Crystal  Symmetry  Case  Functional  Remark  Result  expt.
Mg-Sc-Zr compound Mg2Sc2Zr  -  (001)-oriented film, about 11 Å thick (on the ordered crystal's own axes), with Hg for the outermost Mg  r²SCAN  -  computed band gap 0.00 eV  -
KGeF2Cl  P21/m  -  r²SCAN  doubtful  reciprocal of the direction-averaged inverse hole effective mass 1.372 m_0  -
InAl3PAs3  R3m  (11-20) surface, 4.1 Å film  r²SCAN  -  E_vac − E_VBM 5.88 eV  -
Ga2Al3As3Sb2  I-4m2  (100) surface, 8.3 Å film  GAM  doubtful: it includes the strain energy of another functional's geometry  specific surface energy 0.47 J/m²  -
Mn-Pd-Al compound MnPd4Al5  P4/mmm  (1 1 0) facet, 8.5 Å film  HSE  doubtful: it includes the strain energy of another functional's geometry  specific surface energy 1.14 J/m²  -
double perovskite Ca2CoTeO6  -  -  GGA-PBEsol  without LO-TO splitting  highest optical phonon frequency at Γ 614 cm-1  highest zone-centre phonon 725 cm⁻¹ (powder, 295 K, unpolarised Raman scattering)
ZnGa2Se4 (zinc gallium selenide)  Fd-3m  -  r²SCAN  -  modulus of rigidity (Hill average) 30.73 GPa; Hill Young's modulus EH 80.95 GPa; elastic constant C11 92.28 GPa; elastic constant C12 64.55 GPa; elastic constant C44 51.93 GPa; Hill-averaged Poisson ratio 0.317  -
Mg-Pd compound MgPd2  Pnma  (1 0 0) facet, 10.9 Å film  r²SCAN  -  DOS within ~0.2 eV of EF 0.370 states/eV per atom  -
Cs2Rb2Cd4Sb3As  I4mm  -  vdW-DF-cx  -  DOS within ~0.4 eV of EF 0.123 states/eV per atom  -
Mg4Ga2N (magnesium gallium nitride)  I41/amd  neutral magnesium vacancy (9-fold site), 28-atom cell, from the pure elements  BEEF-vdW  doubtful: it includes the strain energy of another functional's geometry  ΔEf 1.14 eV  -
La2NiAl4Ge2 (lanthanum nickel aluminum germanide)  I4/mmm  (1 0 1) facet, 4.1 Å film  GGA-PBEsol  -  specific surface energy 1.38 J/m²  -
MgY2ZnCd3  Cm  -  r²SCAN  -  computed band gap 0.00 eV  -
K2Na2OBr2  I4/mmm  -  GGA-PBEsol  -  V/N 27.7 A^3/atom  -
LaMnSbO6  P312  neutral antimony self-interstitial, 27-atom cell  HISS  -  computed largest eigenvalue gap in the neighborhood of the Fermi level 1.689 eV; computed electronic gap between occupied and empty levels 0.475 eV; cell spin magnetic moment 14 Bohr magnetons; maximum local spin moment 4.188 Bohr magnetons  -
CrAl2  I41/amd  (001) surface, 5.8 Å film  r²SCAN  -  net spin moment 1.13 μB per atom  -
BeCdHgTe3  Cm  -  r²SCAN  -  V/N 30.5 A^3/atom  -
AlGaP2Te4Se4  P1  -  N12-SX  -  computed band gap 1.59 eV  -
Ca-Co-Ga compound CaCoGa4  P21/m  -  HSE  -  DOS within ~0.4 eV of EF 0.386 states/eV per atom  -
Cs5Nb2S4Cl9  Immm  -  HSE  -  unit-cell edge length a 7.436 Å; unit-cell parameter b 10.51 Å; c-axis lattice parameter 16.53 Å  -
WMoS4 (tungsten molybdenum sulfide)  -  neutral sulfur on the tungsten site in a sheet, 24-atom cell  HSEsol  doubtful  computed largest eigenvalue gap in the neighborhood of the Fermi level 0.677 eV  -
Sc8Pd4AgHgIn2  P2/m  -  GGA-PBEsol  -  mean nearest-neighbour (NN) distance of silver for a coordination number of 8 2.872 Å; mean nearest-neighbour (NN) distance of mercury for a coordination number of 8 2.910 Å  -
CuSn2  Fm-3m  (111) surface, 7.4 Å film  r²SCAN+SOC  -  specific surface energy 0.41 J/m²  -
NbPdCu4  F-43m  neutral B interstitial, 24-atom cell  GGA-PBEsol  -  DOS within ~0.4 eV of EF 0.472 states/eV per atom  -
YTaO4  I41md  (100) surface, 10.4 Å film  r²SCAN  -  E_vac − E_VBM 6.88 eV  -
InGaS2 (indium gallium sulfide)  P21/m  (1 0 0) facet, 12.7 Å film  r²SCAN+D3(BJ)-ATM  -  E_vac − E_VBM 5.26 eV  -
U2Co2In  P4/mbm  -  r²SCAN  -  unit-cell edge length a 7.388 Å; c-axis lattice parameter 3.249 Å  a = 7.361 Å (X-ray diffraction)
Ag-Cu compound Ag7Cu3  Amm2  -  r²SCAN  -  ΔEf 0.07 eV atom⁻¹  -
AlNbC2 (aluminum niobium carbide)  R-3m  -  vdW-DF-cx  -  computed band gap 0.00 eV  -
Ta3W5  Im-3m  neutral W-on-Ta antisite, 32-atom cell  r²SCAN  -  mean radial shift ⟨Δr⟩ of the defect's first neighbours (negative if inward) -0.021 Å; displacement d_max of the most displaced host atom 0.021 Å  -
Co-Ni-In compound Co3Ni3In2  Fmmm  -  GGA-PBEsol  -  DOS within ~0.4 eV of EF 1.269 states/eV per atom; spin polarization around the Fermi energy -67.77 %; maximum local spin moment 1.481 Bohr magnetons  -
V-Ir-Rh compound VIr6Rh  P4/mmm  tantalum-for-vanadium substitution, 1 in 4  r²SCAN+SOC  doubtful: it includes the strain energy of another functional's geometry  energy of substitution -0.46 eV  -
KInSe (potassium indium selenide)  Cmcm  (0 0 1) facet, 13.0 Å film  r²SCAN  -  specific surface energy 0.44 J/m²  -